Simulation summary

Ba3Ag3AuIn2 in Cm, monoclinic, biaxial ε∥ = +1%, (100) plane
functional: MVS
density of states within about 0.2 eV of the Fermi level: 0.644 states/eV per atom

Pt3Zn4 in R-3m, rhombohedral
functional: r²SCAN+rVV10
density of states within about 0.2 eV of the Fermi level: 0.335 states/eV per atom

YCo2Si2 in I4/mmm, tetragonal, external pressure of 5 GPa
functional: HSE
density of states within about 0.2 eV of the Fermi level: 0.220 states/eV per atom

Nb2Ir5Al in Pmmm, orthorhombic
functional: r²SCAN
density of states within about 0.2 eV of the Fermi level: 0.336 states/eV per atom

Gd2MoO2 in I4/mmm, tetragonal, +2% axial strain in the [001] direction
functional: GGA-PBEsol
density of states within about 0.2 eV of the Fermi level: 0.789 states/eV per atom
spin polarisation near the Fermi level: -76.49 %
largest spin moment on one atom: 6.801 μB
energy relative to the unstrained cell: 1.436 meV/atom
uniaxial stress, positive in tension: 1.070 GPa

Nb3Si2 in P4/mbm, tetragonal, external pressure of 5 GPa
functional: LDA
remark: doubtful: the average over energy may be far from the value at the Fermi level itself, and can even change the other way
density of states within about 0.2 eV of the Fermi level: 0.694 states/eV per atom

Na2LiVH6 in Fm-3m, cubic
functional: r²SCAN+SOC
density of states within about 0.2 eV of the Fermi level: 0.681 states/eV per atom
largest spin moment on one atom: 1.781 μB
largest orbital moment on one atom, in size: 0.077 μB

InAlNSb in Pmc2_1, orthorhombic
functional: GGA-PBEsol
remark: doubtful
density of states within about 0.2 eV of the Fermi level: 0.384 states/eV per atom

A15 V3Co
functional: HSE03
remark: doubtful: the average over energy may be far from the value at the Fermi level itself, and can even change the other way
density of states within about 0.2 eV of the Fermi level: 0.401 states/eV per atom

Pb5Bi2O2 in P4/mmm, tetragonal
functional: MS-B86bl
density of states within about 0.2 eV of the Fermi level: 0.089 states/eV per atom

Mn3FeAl4 in P4/mmm, tetragonal
functional: r²SCAN
density of states within about 0.2 eV of the Fermi level: 0.581 states/eV per atom
spin polarisation near the Fermi level: -41.87 %
largest spin moment on one atom: 2.590 μB

ReRh5Ni2 in I4/mmm, tetragonal, external pressure of 8 GPa
functional: mBEEF
density of states within about 0.2 eV of the Fermi level: 0.904 states/eV per atom
spin polarisation near the Fermi level: -19.98 %
largest spin moment on one atom: 0.735 μB

A15 Nb3Al in Pm-3n, cubic
functional: HISS
density of states within about 0.2 eV of the Fermi level: 1.227 states/eV per atom

Sc2PtCu2 in I4/mmm, tetragonal, -1.6% axial strain in the [110] direction
functional: r²SCAN+SOC
density of states within about 0.2 eV of the Fermi level: 0.360 states/eV per atom

Y2Pt4ZnGa3 in P-4m2, tetragonal, -1.2% axial strain in the [110] direction
functional: mBEEF
density of states within about 0.2 eV of the Fermi level: 0.394 states/eV per atom
energy relative to the unstrained cell: 1.251 meV/atom
uniaxial stress, positive in tension: -1.709 GPa

Zn2Sn2Se3Te in P4mm
functional: r²SCAN
density of states within about 0.2 eV of the Fermi level: 0.140 states/eV per atom

Rh7Al in Fm-3m, cubic
functional: HSE
density of states within about 0.2 eV of the Fermi level: 0.446 states/eV per atom

L12-ordered CoNi3
functional: r²SCAN+rVV10
remark: doubtful
density of states within about 0.2 eV of the Fermi level: 1.469 states/eV per atom
mean Fermi velocity: 2.233 10⁵ m/s

L12 CrPt3 in Pm-3m, cubic, biaxial ε∥ = +1.5%, (110) plane
functional: BEEF-vdW
density of states within about 0.2 eV of the Fermi level: 1.242 states/eV per atom
mean Fermi velocity: 3.128 10⁵ m/s
spin polarisation near the Fermi level: 54.64 %
largest spin moment on one atom: 2.792 μB
experimental value: unstrained CrPt3 (Pm-3m): ordered moment = 2.88 μB (for Cr, polarized neutron diffraction)

Co2Ag3Al3 in P4/mmm, tetragonal, external pressure of 10 GPa
functional: HSEsol
density of states within about 0.2 eV of the Fermi level: 0.257 states/eV per atom
spin polarisation near the Fermi level: -13.82 %
largest spin moment on one atom: 1.457 μB

Cr2TiZr2N5 in R3m, rhombohedral
functional: SCAN+rVV10
density of states within about 0.2 eV of the Fermi level: 0.269 states/eV per atom
spin polarisation near the Fermi level: -30.06 %
largest spin moment on one atom: 2.545 μB

Pt3NiZn in Cmcm, spins ferromagnetic
functional: GGA-PBEsol
density of states within about 0.2 eV of the Fermi level: 0.931 states/eV per atom
spin polarisation near the Fermi level: -26.62 %
largest spin moment on one atom: 0.560 μB

SrRhHgGa2 in P4/mmm, tetragonal
functional: rSCAN
density of states within about 0.2 eV of the Fermi level: 0.555 states/eV per atom

BeCu3Te4 in P-43m, cubic
functional: r²SCAN
density of states within about 0.2 eV of the Fermi level: 0.583 states/eV per atom

PtSi4 in Ccce, orthorhombic, external pressure of 5 GPa
functional: SCAN
density of states within about 0.2 eV of the Fermi level: 0.093 states/eV per atom

gupeiite (Fe3Si), +2.4% [001] uniaxial strain, lateral dimensions fixed
functional: GGA-PBEsol
density of states within about 0.2 eV of the Fermi level: 0.852 states/eV per atom
mean Fermi velocity: 2.322 10⁵ m/s
spin polarisation near the Fermi level: 2.84 %
largest spin moment on one atom: 2.522 μB
energy relative to the unstrained cell: 5.388 meV/atom
uniaxial stress, positive in tension: 6.868 GPa
experimental value: unstrained Fe3Si (DO3, Fm-3m): ordered moment = 2.3 μB (for Fe, B site, neutron diffraction)

CaC2-type YC2, +2% [110] uniaxial strain, lateral dimensions fixed
functional: GGA-PBEsol
density of states within about 0.2 eV of the Fermi level: 0.250 states/eV per atom
mean Fermi velocity: 9.415 10⁵ m/s
energy relative to the unstrained cell: 2.774 meV/atom
uniaxial stress, positive in tension: 4.278 GPa

V2SnS4Se2 in P3m1
functional: rMS-RPBEl
density of states within about 0.2 eV of the Fermi level: 0.509 states/eV per atom
spin polarisation near the Fermi level: -40.92 %
largest spin moment on one atom: 0.947 μB

AuAgCu2In in R3m, rhombohedral
functional: LDA (VWN)
density of states within about 0.2 eV of the Fermi level: 0.323 states/eV per atom

Zr5Se4 in I4/m, tetragonal
functional: r²SCAN
density of states within about 0.2 eV of the Fermi level: 0.629 states/eV per atom
shear modulus (Hill average): 34.51 GPa
Young's modulus (Hill average): 91.02 GPa
elastic constant C11: 114.8 GPa
elastic constant C12: 67.08 GPa
elastic constant C13: 60.84 GPa

Pt4AuNi5 in P4/mmm, tetragonal
functional: GGA-PBEsol
density of states within about 0.2 eV of the Fermi level: 1.480 states/eV per atom
spin polarisation near the Fermi level: -47.10 %
largest spin moment on one atom: 0.700 μB
orbital moment of the most magnetic element: 0.018 μB
shear modulus (Hill average): 95.22 GPa
Young's modulus (Hill average): 252.0 GPa

V2CrSi6 in C222, orthorhombic, biaxial ε∥ = +1%, (100) plane
functional: GGA-PBEsol
density of states within about 0.2 eV of the Fermi level: 0.604 states/eV per atom
energy relative to the unstrained cell: 3.542 meV/atom
mean in-plane stress, positive in tension: 4.645 GPa